Simulation summary

In experiments on BaNd2ZnO5 (I4/mcm), the volume is 14.72 Å³/atom (diffraction). Calculations on tetragonal BaNd₂ZnO₅ [I4/mcm] with revPBE yield an average volume per atom of 15 Å³ per atom.
In experiments on SrB4O7 (Pmn21), the formation enthalpy is -3332.6 kJ/mol, or -2.8783 eV/atom (orthorhombic, 298 K). Calculations on orthorhombic strontium tetraborate [Pmn2₁] with vdW-DF2 yield a ΔH_f of -2.8 eV atom⁻¹.